Simulation summary

Within r²SCAN, B6 Gd2 Ru1 (space group Pbam, No. 55) (remark: metallic, and in good metals electrons carry most of the heat) is found to have a K/G of 1.12, a P-wave velocity V_P of 7.33 km/s, a transverse sound velocity of 4.68 km/s, a v_m of 5.14 km/s, a Debye temperature (Θ_D) of 690 K and a minimal lattice thermal conductivity (k_min) of 1.9 W/m-K.
Within r²SCAN, In1 Mg1 Sn2 Sr1 (space group I-4m2, No. 119) (remark: metallic, and in good metals electrons carry most of the heat) is found to have a K/G of 4.50, a P-wave velocity V_P of 3.19 km/s, a transverse sound velocity of 1.32 km/s, a v_m of 1.49 km/s, a Debye temperature (Θ_D) of 145 K and a minimal lattice thermal conductivity (k_min) of 0.34 W/m-K.
Within r²SCAN, Na2C2O4N8·3H2O (space group C2, No. 5) is found to have a K/G of 2.61, a P-wave velocity V_P of 4.39 km/s, a transverse sound velocity of 2.21 km/s, a v_m of 2.48 km/s, a Debye temperature (Θ_D) of 338 K and a minimal lattice thermal conductivity (k_min) of 1.0 W/m-K.
Within r²SCAN, MgGaCrS4 (space group Imma) is found to have a K/G of 2.37, a P-wave velocity V_P of 6.25 km/s, a transverse sound velocity of 3.25 km/s, a v_m of 3.64 km/s, a Debye temperature (Θ_D) of 405 K and a minimal lattice thermal conductivity (k_min) of 0.99 W/m-K.
Cs2 Ni1 O2 (space group I4/mmm, No. 139) was studied in r2SCAN+U+rVV10, where its K/G equals 2.76, its P-wave velocity V_P equals 3.05 km/s, its transverse sound velocity equals 1.51 km/s, its v_m equals 1.69 km/s, its Debye temperature (Θ_D) equals 171 K and its minimal lattice thermal conductivity (k_min) equals 0.39 W/m-K.
Au1 Co3 Sc4 (space group P4/mmm, No. 123) was studied in r²SCAN (remark: metallic, and in good metals electrons carry most of the heat), where its K/G equals 1.83, its P-wave velocity V_P equals 5.09 km/s, its transverse sound velocity equals 2.86 km/s, its v_m equals 3.19 km/s, its Debye temperature (Θ_D) equals 372 K and its minimal lattice thermal conductivity (k_min) equals 0.93 W/m-K.
Ga2 La1 Ru1 Zn1 (space group P4/mmm, No. 123) was studied in r²SCAN (remark: metallic, and in good metals electrons carry most of the heat), where its K/G equals 2.39, its P-wave velocity V_P equals 4.67 km/s, its transverse sound velocity equals 2.42 km/s, its v_m equals 2.71 km/s, its Debye temperature (Θ_D) equals 292 K and its minimal lattice thermal conductivity (k_min) equals 0.69 W/m-K.
Within r2SCAN+U, Co1 La2 O6 Sn1 (space group P2_1/c, No. 14) is found to have a K/G of 2.46, a P-wave velocity V_P of 5.88 km/s, a transverse sound velocity of 3.02 km/s, a v_m of 3.38 km/s, a Debye temperature (Θ_D) of 427 K and a minimal lattice thermal conductivity (k_min) of 1.2 W/m-K.
Within r²SCAN, Cr3Al2B2 (space group Cmmm) (remark: metallic, and in good metals electrons carry most of the heat) is found to have a K/G of 1.19, a P-wave velocity V_P of 8.16 km/s, a transverse sound velocity of 5.14 km/s, a v_m of 5.65 km/s, a Debye temperature (Θ_D) of 761 K and a minimal lattice thermal conductivity (k_min) of 2.1 W/m-K.
Within r²SCAN, Ni6 Zn2 Zr3 (space group Im-3m, No. 229) (remark: metallic, and in good metals electrons carry most of the heat) is found to have a K/G of 2.06, a P-wave velocity V_P of 5.56 km/s, a transverse sound velocity of 3.02 km/s, a v_m of 3.37 km/s, a Debye temperature (Θ_D) of 415 K and a minimal lattice thermal conductivity (k_min) of 1.1 W/m-K.
Within r²SCAN, Zr3Pd3Zn2Al (space group Amm2) (remark: metallic, and in good metals electrons carry most of the heat) is found to have a K/G of 3.17, a P-wave velocity V_P of 5.03 km/s, a transverse sound velocity of 2.37 km/s, a v_m of 2.67 km/s, a Debye temperature (Θ_D) of 306 K and a minimal lattice thermal conductivity (k_min) of 0.81 W/m-K.
Within r²SCAN, Ca1 Pt2 Sr1 Zn2 (space group P-3m1, No. 164) (remark: metallic, and in good metals electrons carry most of the heat) is found to have a K/G of 2.58, a P-wave velocity V_P of 3.56 km/s, a transverse sound velocity of 1.80 km/s, a v_m of 2.02 km/s, a Debye temperature (Θ_D) of 215 K and a minimal lattice thermal conductivity (k_min) of 0.51 W/m-K.
Ca3 Co2 O14 Si4 (space group Cm, No. 8) was studied in r2SCAN+U, where its K/G equals 2.73, its P-wave velocity V_P equals 6.14 km/s, its transverse sound velocity equals 3.05 km/s, its v_m equals 3.42 km/s, its Debye temperature (Θ_D) equals 429 K and its minimal lattice thermal conductivity (k_min) equals 1.2 W/m-K.
C2H6N8O3Pb (space group P21/c) was studied in r2SCAN+rVV10, where its K/G equals 3.55, its P-wave velocity V_P equals 3.71 km/s, its transverse sound velocity equals 1.68 km/s, its v_m equals 1.89 km/s, its Debye temperature (Θ_D) equals 259 K and its minimal lattice thermal conductivity (k_min) equals 0.83 W/m-K.
Within r²SCAN, Mg1 Pt1 Sc2 (space group P4/mmm, No. 123) (remark: metallic, and in good metals electrons carry most of the heat) is found to have a K/G of 1.93, a P-wave velocity V_P of 4.51 km/s, a transverse sound velocity of 2.49 km/s, a v_m of 2.78 km/s, a Debye temperature (Θ_D) of 304 K and a minimal lattice thermal conductivity (k_min) of 0.71 W/m-K.
O3 Pb1 Ti1 (space group P2_1/m, No. 11) was studied in r2SCAN+rVV10, where its K/G equals 2.02, its P-wave velocity V_P equals 3.73 km/s, its transverse sound velocity equals 2.04 km/s, its v_m equals 2.27 km/s, its Debye temperature (Θ_D) equals 282 K and its minimal lattice thermal conductivity (k_min) equals 0.75 W/m-K. In the lab, O3 Pb1 Ti1 (P4mm) shows a Debye temperature of 337 K (polycrystal, calorimetric, specific heat).
Within r²SCAN, Na2 O3 Si1 (space group Cmc2_1, No. 36) is found to have a K/G of 1.83, a P-wave velocity V_P of 6.69 km/s, a transverse sound velocity of 3.76 km/s, a v_m of 4.19 km/s, a Debye temperature (Θ_D) of 534 K and a minimal lattice thermal conductivity (k_min) of 1.5 W/m-K.
Pd6 Rh1 Ta1 (space group I4/mmm, No. 139) was studied in r²SCAN (remark: metallic, and in good metals electrons carry most of the heat), where its K/G equals 2.52, its P-wave velocity V_P equals 4.97 km/s, its transverse sound velocity equals 2.53 km/s, its v_m equals 2.83 km/s, its Debye temperature (Θ_D) equals 343 K and its minimal lattice thermal conductivity (k_min) equals 0.92 W/m-K.
Within r²SCAN, reedmergnerite (NaSi3BO8) is found to have a K/G of 1.51, a P-wave velocity V_P of 7.20 km/s, a transverse sound velocity of 4.27 km/s, a v_m of 4.72 km/s, a Debye temperature (Θ_D) of 627 K and a minimal lattice thermal conductivity (k_min) of 1.7 W/m-K.
Within r²SCAN, Cu2 Ni4 Zn1 (space group C2/m, No. 12) (remark: metallic, and in good metals electrons carry most of the heat) is found to have a K/G of 2.54, a P-wave velocity V_P of 5.59 km/s, a transverse sound velocity of 2.84 km/s, a v_m of 3.18 km/s, a Debye temperature (Θ_D) of 426 K and a minimal lattice thermal conductivity (k_min) of 1.3 W/m-K.
Within r²SCAN, MgCo3B2 (space group P6/mmm) (remark: metallic, and in good metals electrons carry most of the heat) is found to have a K/G of 1.72, a P-wave velocity V_P of 7.87 km/s, a transverse sound velocity of 4.50 km/s, a v_m of 5.00 km/s, a Debye temperature (Θ_D) of 693 K and a minimal lattice thermal conductivity (k_min) of 2.0 W/m-K.
Ba1 In1 Rh1 (space group C2/m, No. 12) was studied in r²SCAN (remark: metallic, and in good metals electrons carry most of the heat), where its K/G equals 2.17, its P-wave velocity V_P equals 2.91 km/s, its transverse sound velocity equals 1.55 km/s, its v_m equals 1.74 km/s, its Debye temperature (Θ_D) equals 169 K and its minimal lattice thermal conductivity (k_min) equals 0.36 W/m-K.
Within r2SCAN+rVV10, C4H4CoN2O6V2 (space group C2/c, No. 15) is found to have a K/G of 1.91, a P-wave velocity V_P of 5.77 km/s, a transverse sound velocity of 3.21 km/s, a v_m of 3.57 km/s, a Debye temperature (Θ_D) of 483 K and a minimal lattice thermal conductivity (k_min) of 1.4 W/m-K.
Ga2 Mg2 Ni3 (space group R-3m, No. 166) was studied in r²SCAN (remark: metallic, and in good metals electrons carry most of the heat), where its K/G equals 2.40, its P-wave velocity V_P equals 5.16 km/s, its transverse sound velocity equals 2.67 km/s, its v_m equals 2.99 km/s, its Debye temperature (Θ_D) equals 369 K and its minimal lattice thermal conductivity (k_min) equals 1.0 W/m-K.
C4H2KN3O (space group P2_1/c, No. 14) was studied in r2SCAN+rVV10, where its K/G equals 3.27, its P-wave velocity V_P equals 4.21 km/s, its transverse sound velocity equals 1.96 km/s, its v_m equals 2.21 km/s, its Debye temperature (Θ_D) equals 278 K and its minimal lattice thermal conductivity (k_min) equals 0.81 W/m-K.
Within r²SCAN, SrGa2Si2O8 (space group P21/c) is found to have a K/G of 2.16, a P-wave velocity V_P of 5.72 km/s, a transverse sound velocity of 3.06 km/s, a v_m of 3.42 km/s, a Debye temperature (Θ_D) of 424 K and a minimal lattice thermal conductivity (k_min) of 1.1 W/m-K.
Within r2SCAN+U, Fe1 O6 Sm3 (space group Cmc2_1, No. 36) is found to have a K/G of 2.39, a P-wave velocity V_P of 5.64 km/s, a transverse sound velocity of 2.92 km/s, a v_m of 3.27 km/s, a Debye temperature (Θ_D) of 401 K and a minimal lattice thermal conductivity (k_min) of 1.1 W/m-K.
As3 Ca2 Hf1 Rh4 (space group P-4m2, No. 115) was studied in r²SCAN (remark: metallic, and in good metals electrons carry most of the heat), where its K/G equals 2.62, its P-wave velocity V_P equals 4.95 km/s, its transverse sound velocity equals 2.49 km/s, its v_m equals 2.79 km/s, its Debye temperature (Θ_D) equals 316 K and its minimal lattice thermal conductivity (k_min) equals 0.80 W/m-K.
Within r²SCAN, Mg3TcH7 (space group P63/mmc) is found to have a K/G of 1.36, a P-wave velocity V_P of 6.83 km/s, a transverse sound velocity of 4.16 km/s, a v_m of 4.59 km/s, a Debye temperature (Θ_D) of 645 K and a minimal lattice thermal conductivity (k_min) of 1.9 W/m-K.
C16H11OCl (space group P1) was studied in r2SCAN+rVV10, where its K/G equals 2.61, its P-wave velocity V_P equals 3.52 km/s, its transverse sound velocity equals 1.77 km/s, its v_m equals 1.99 km/s, its Debye temperature (Θ_D) equals 276 K and its minimal lattice thermal conductivity (k_min) equals 0.86 W/m-K.
Within r²SCAN, La1 Pd2 Pt3 (space group P6/mmm, No. 191) (remark: metallic, and in good metals electrons carry most of the heat) is found to have a K/G of 2.61, a P-wave velocity V_P of 4.35 km/s, a transverse sound velocity of 2.19 km/s, a v_m of 2.45 km/s, a Debye temperature (Θ_D) of 276 K and a minimal lattice thermal conductivity (k_min) of 0.69 W/m-K.
Within r2SCAN+rVV10, ZnIn3AsSe4 (space group P1) is found to have a K/G of 1.85, a P-wave velocity V_P of 3.44 km/s, a transverse sound velocity of 1.93 km/s, a v_m of 2.15 km/s, a Debye temperature (Θ_D) of 212 K and a minimal lattice thermal conductivity (k_min) of 0.45 W/m-K.